DFT results

compound  symmetry  system  theory  remark  result  experimental value
monoclinic MoHfO5  C2/c  -  HSE06  doubtful: it relaxed to a cell whose proportions differ from the given one's by over 8%  energy of formation -2.58 eV/atom  -
cubic GaCoMo  F-43m  -  r²SCAN  -  volume 14.5 Å³/atom  -
tetragonal Al5RhY  P4/mmm  neutral Y antisite on the Al site (11-fold site), 56-atom cell, from the pure elements  r2SCAN+rVV10  doubtful  defect formation energy 1.53 eV  -
trigonal Ni2LaBaAs2  P-3m1  (11-20) surface, 4.1 Å film  vdW-DF-C09  doubtful: it includes the strain energy of another functional's geometry  surface energy 1.30 J/m2  -
Sc3GeN  P4/mbm  (101) surface, 3.5 Å film  PBEsol  -  electron affinity 2.74 eV  -
orthorhombic PtRhGe2  Pmn2_1  (1 0 0) surface, 9.1 Å film  PBEsol  -  surface energy 1.75 J/m2  -
orthorhombic Ga5Ge  Cmmm  -  PBEsol  -  density of states within about 0.2 eV of the Fermi level 0.365 states/eV per atom  -
orthorhombic Cu4Ca2GeAs3  C222  Sb incorporated on the As sublattice (4-fold site), 1 in 9  LDA  doubtful: it includes the strain energy of another functional's geometry  substitution energy 0.50 eV  -
tetragonal SnRhSr  P4/nmm  (1 0 0) surface, 9.0 Å film  HSE06  -  work function 3.16 eV  -
delafossite AgScO2  -  (11-20) surface, 6.4 Å film  HSE06  -  ionization energy 5.68 eV  -
rhombohedral Rh2V3Ta3  R32  -  r²SCAN  -  lattice constant a 6.997 Å; lattice constant c 8.613 Å; density 12.30 g/cm³; mean distance to the nearest neighbour 2.546 Å; shortest distance between two atoms 2.478 Å  -
hexagonal Hg2U  P6/mmm  -  MACE-MPA-0 (machine-learned potential)  -  volume 23.1 Å³/atom  volume 23.00 Å³/atom (diffraction)